Calculated properties

compound & space group & case & lab value & functional & remark & calculated band gap [eV] \\
\hline
LaIrAl & Pnma & - & - & r²SCAN & - & 0.00 \\
Tl$_2$Ag$_2$SiS$_4$ & Ibam & - & - & HSE06 & - & 2.30 \\
KY$_2$CuTe$_4$ & R3m & - & - & r2SCAN+rVV10 & - & 0.57 \\
WSe$_3$Cl & P$\bar{1}$ & - & - & HSE06 & - & 0.79 \\
aluminum vanadate & R32 & - & - & r2SCAN+rVV10 & - & 3.15 \\
MgCuGe & P4/nmm & - & - & r²SCAN & - & 0.00 \\
phi-AgIn$_2$ & - & - & band gap 0 eV (C16, a metal, no gap) & PBE & - & 0.00 \\
K$_2$Tl$_2$OBr$_2$ & I4/mmm & - & - & rev-vdW-DF2 & - & 2.31 \\
CsInSiO4 & Imm2 & - & - & r2SCAN+rVV10 & - & 3.25 \\
Na$_2$PdF$_4$ & P2$_1$/c & - & - & HSE06 & - & 3.39 \\
CuScS$_2$ & P3m1 & - & band gap 2.05 eV (powder, diffuse reflection spectroscopy) & HSE06 & - & 1.86 \\
cesium hydroxide & Pnma & - & - & HSE06 & - & 4.89 \\
Ho$_2$CF$_2$ & P$\bar{3}$m1 & - & - & HSE06 & 4f levels left out & 1.97 \\
TiP-type HfAs & - & - & - & r²SCAN & - & 0.00 \\
lanthanum oxybromide & P4/nmm & - & band gap 5.35 eV (powder, diffuse reflectance) & HSE06 & - & 5.23 \\
KCu$_3$S$_2$ & P$\bar{3}$m1 & - & KCu3S2 (C2/m): band gap 1.46 eV (powder, UV-vis absorption) & HSE06 & - & 2.35 \\
PbF4 & I4/mmm & - & - & HSE06 & - & 3.91 \\
germanium monoxide & P2$_1$/c & - & - & vdW-DF3-opt2 & - & 1.80 \\
InAlSb$_2$O$_8$ & C2/c & - & - & PBE0 & - & 4.34 \\
Li$_2$TiTeO$_6$ & P$\bar{3}$1c & - & Li2TiTeO6 (Pnn2): band gap 3.67 eV & r²SCAN & - & 3.02 \\
Ba$_3$Sb$_2$O$_3$ & P6$_3$mc & - & - & r²SCAN & - & 1.31 \\
CdSb2O4 & P21/m & - & - & HSE06 & - & 3.28 \\
ErPS & Pnma & - & - & HSE06 & 4f levels left out & 0.66 \\
indium antimonate & P2/c & - & - & HSE06 & - & 2.66 \\
Ta$_6$Be$_2$B$_{10}$H & P$\bar{6}$2m & spin polarization neglected & - & r²SCAN & - & 0.00 \\
Ba2LaSbO6 & R-3 & - & - & r²SCAN & - & 4.91 \\
K$_5$AlO$_4$ & I222 & - & - & HSE06 & - & 3.19 \\
HgBeO$_2$ & P4$_2$/mmc & - & - & HSE06 & - & 1.94 \\
CdW$_2$O$_2$S$_5$ & C2 & - & - & HSE06 & - & 2.25 \\
antifluorite Na2S & Fm-3m & - & - & r²SCAN & - & 3.09 \\
LaZrBi & I4/mmm & - & - & PBEsol & - & 0.00 \\
MgAl2S4 & I-4 & - & MgAl2S4 (Pnma): band gap 4.33 eV (single crystal, 13 K, optical absorption) & r²SCAN & - & 3.84 \\